At the PET-OMat-S (machine-learned potential) level, rhombohedral lanthanum aluminum oxide ((0001) biaxial strain, ε = -0.8%) shows an atomic volume of 11.0 Å^3/atom. In experiments on unstrained LaAlO3 (R-3c), the volume is 10.85 Å³/atom (diffraction).

At the PBE+U level, monoclinic V3O5F [Pc] shows an atomic volume of 10.8 Å^3/atom.

According to PBEsol, rhombohedral BiOF (bismuth oxide fluoride) [R-3m] has an atomic volume of 15.3 Å^3/atom. As measured, BiOF (P4/nmm) has a volume of 14.66 Å³/atom (diffraction).

According to r2SCAN, trigonal Pb3C2Ge [P3m1] has an atomic volume of 23.0 Å^3/atom.

According to LDA, trigonal InGaSSe [P3m1] ((0001) biaxial strain, ε = +3.6%) has an atomic volume of 24.9 Å^3/atom.

According to PET-OMAD-S (machine-learned potential), trigonal Hg3SeTe2 [P3m1] has an atomic volume of 32.7 Å^3/atom.

At the PBE level, rhombohedral PdNi5 [R32] (NSP calculation) shows an atomic volume of 11.7 Å^3/atom.

According to PBE+rVV10L, hexagonal Ta4Ru2C3N3 [P-62m] has an atomic volume of 10.8 Å^3/atom.

At the LDA level, monoclinic PbCdS2O6 [Pm] shows an atomic volume of 12.6 Å^3/atom.

According to PBE, rhombohedral AlV3O6 [R3] (uniaxially strained by +1.2% along [0001]) has an atomic volume of 9.9 Å^3/atom.

At the PET-MAD-S 1.6 (machine-learned potential) level, orthorhombic CuSbF4 [Cmmm] shows an atomic volume of 14.9 Å^3/atom.

At the PBEsol level, trigonal HfWN2 [P-3m1] shows an atomic volume of 10.7 Å^3/atom.